DFT results

| compound | symmetry | system | theory | remark | result | measured |
|---|---|---|---|---|---|---|
| zinc silicate-II | - | - | r2SCAN+D3(BJ)-ATM | without LO-TO splitting | highest phonon wavenumber at q = 0 (without LO–TO splitting) 932 1/cm | - |
| Mg-Zr-Zn compound MgZrZn | No. 129 | +3.6% (001) biaxial strain | BEEF-vdW | without LO-TO splitting | highest phonon wavenumber at q = 0 (without LO–TO splitting) 252 1/cm | - |
| CaMgIn2 | Fm-3m | - | optPBE-vdW | without LO-TO splitting | highest phonon wavenumber at q = 0 (without LO–TO splitting) 170 1/cm | - |
| Zr-Nb-V-W compound ZrNbVW | No. 216 | - | GGA-PBEsol | - | lowest zone-centre optic mode frequency (negative when imaginary) 149.8 1/cm; electron-phonon coupling strength λ 1.217; electronic MFP λ<sub>e</sub> (T = 300 K) 1.939 nm | - |
| Ti3PtB4 | Pmmm | - | GGA-PBEsol | - | mean atomic volume 10.1 Å³/atom | - |
| alpha-titanium | No. 194 | - | GGA-PBEsol | - | mean atomic volume 16.7 Å³/atom | volume 17.66 Å³/atom (diffraction) |
| LiCuGa2Se3S | Cm | - | TM | doubtful: it includes the strain energy of another functional's geometry | ΔE<sub>mix</sub> vs. I-42m LiCuGa<sub>2</sub>Se<sub>4</sub> and I-42m LiCuGa<sub>2</sub>S<sub>4</sub> 2.376 meV/atom | - |
| MgSnTe<sub>2</sub> (magnesium tin telluride) | No. 166 | 1 GPa | BLYP | - | calculated energy band gap 0.00 eV | - |
| BaMgS<sub>2</sub>O<sub>8</sub> | No. 148 | - | r2SCAN+D3(BJ) | - | hole effective mass (harmonic mean over directions) 2.867 m₀ | - |
| AgHg2GaSe4 | I-42m | - | PET-OMat-S+D3(BJ) (machine-learned potential) | - | formation energy per atom -0.27 eV/atom | - |
| Ta-Ru compound Ta<sub>3</sub>Ru | No. 123 | - | r²SCAN | - | unit-cell parameter a 3.204 angstrom; length of lattice vector c 6.569 angstrom; mass per unit volume 15.86 g/cm^3; mean nearest-neighbour (NN) spacing 2.784 angstrom | - |
| Mg-Au-Ag compound Mg<sub>2</sub>AuAg | No. 119 | - | r²SCAN | - | mass per unit volume 8.330 g/cm^3; mean nearest-neighbour (NN) spacing 2.823 angstrom; unit-cell parameter a 3.993 angstrom; length of lattice vector c 8.838 angstrom; minimum Au–neighbor distance d<sub>min</sub> 2.823 angstrom | - |
| Ta-Cu compound TaCu | No. 187 | using the TaAl cell parameters | HSE12s+SOC | - | density of states within about 0.2 eV of the Fermi energy 0.540 states/eV per atom; Fermi-surface average of v<sub>F</sub> 4.863 10⁵ m/s | - |
| SrZn<sub>2</sub>P<sub>2</sub> (strontium zinc phosphide) | No. 164 | 12 GPa | r²SCAN | - | hole effective mass (harmonic mean over directions) 0.232 m₀ | - |
| Sr<sub>2</sub>PtH<sub>4</sub> (strontium platinum hydride) | No. 139 | -2% (001) biaxial strain | optB88-vdW | - | lowest zone-centre optic mode frequency (negative when imaginary) 88.93 1/cm | - |
| NaAlSi | P4/nmm | - | GGA-PBEsol | without LO-TO splitting | highest phonon wavenumber at q = 0 (without LO–TO splitting) 398 1/cm | - |
| ZnSbS<sub>3</sub> | No. 12 | - | r2SCAN+D3(BJ) | - | calculated energy band gap 0.50 eV | - |
| CaGa2As2 | R-3m | - | PET-OMAD-S (machine-learned potential) | without LO-TO splitting | highest phonon wavenumber at q = 0 (without LO–TO splitting) 271 1/cm | - |
| LuAgSSe | No. 166 | - | RS-DDH | - | calculated minimum direct band gap 2.375 eV | - |
| Rb-Na-Au-Bi compound RbNaAuBi | No. 40 | - | HSE | - | calculated energy band gap 1.08 eV | - |
| Ti-Au-Al compound TiAuAl | No. 216 | - | EAM (force field) | without LO-TO splitting | highest phonon wavenumber at q = 0 (without LO–TO splitting) 191 1/cm | - |
| Sr<sub>2</sub>LuSbO<sub>6</sub> | No. 12 | - | SevenNet-0 (machine-learned potential) | - | mean atomic volume 14.1 Å³/atom | - |
| Sc<sub>2</sub>AsTe | No. 166 | - | HSE | - | calculated energy band gap 0.00 eV | - |
| SrIn<sub>2</sub>I<sub>4</sub> (strontium indium iodide) | No. 12 | -2.4% (010) biaxial strain | rev-vdW-DF2 | - | calculated minimum direct band gap 2.426 eV | - |